We ran the study of a defect (r2SCAN, against HSE06's band edges) on an Ag atom occupying a Cd lattice site (Ag_Cd) in CuCdGaS₃ (Cm) and found that its defect's formation energy in mid-gap, under the growth that favours it is -0.08 eV.
When YMnW₂O₈ (Pc) (element: O) is calculated with r2SCAN+U, the energy of a vacancy of O in a face is 4.99 eV.
Measurements on Al2O3 (α (sapphire), R-3c) find a band gap of 8.8 eV. When CaIrO3-type Al₂O₃ is calculated with HSE06, the calculated least direct gap is 6.55 eV.
Measurements on Al6C3N2 (R-3m) find a volume of 11.08 Å³/atom (diffraction). When Al₆C₃N₂ (R3̄m) is calculated with r²SCAN, the volume is 11.2 Å³ per atom.